- stishovite (SiO2) in P4_2/mnm, #136, (110) facet, 12.0 Å thick: GGA-PBE ionization energy 7.97 eV [lab value: SiO2 (amorphous): ionisation energy = 9.4 eV]
- 2H-MoTe2 in P63/mmc, sheet, 1 layer: DFT-LDA ionization energy 5.15 eV [lab value: MoTe2 (P63/mmc): ionisation energy = 4.9 eV ((0001) face, photoemission)]
- orthorhombic LaSO in Cmce, #64, (110) facet, 10.7 Å thick: GGA-PBEsol ionization energy 3.54 eV
- monoclinic ZrHfO4 in P2_1/m, #11, (010) facet, 5.4 Å thick: HSE06@PBE ionization energy 7.08 eV
- rhombohedral Al4P2AsSb in R3m, #160, (11-20) facet, 10.0 Å thick: r2SCAN+rVV10 ionization energy 5.20 eV
- GeS, point defect V_Ge^0 in a sheet, calculated in a cell of 32 atoms: HSE06@PBE ionization energy 5.65 eV
- tetragonal Al5P2As3 in I-4m2, #119, (100) facet, 4.0 Å thick: WC ionization energy 5.57 eV
- rhombohedral NbTaLi2O6 in R-3, #148, (11-20) facet, 10.4 Å thick: GGA-PBE (remark: doubtful: the cells may differ in a second way, such as a distortion that only some of them made, so their differences needn't come from the stated change) ionization energy 6.81 eV
- ferroelectric LiNbO3 in R3c, (11-20) surface, 5.1 Å film: PBE0@PBE ionization energy 7.89 eV
- orthorhombic Al2BaSi2 in Pnma, #62, (010) facet, 8.5 Å thick: WC ionization energy 3.38 eV
- orthorhombic Cd5S4Se in Imm2, #44, (100) facet, 8.3 Å thick: r²SCAN ionization energy 6.19 eV
- hexagonal WS2 in P6_3/mmc, #194, two-dimensional crystal, 1-layer: PBE+D3(BJ) ionization energy 5.69 eV [lab value: WS2 (R3m): ionisation energy = 5.74 eV (film, 1 layer)]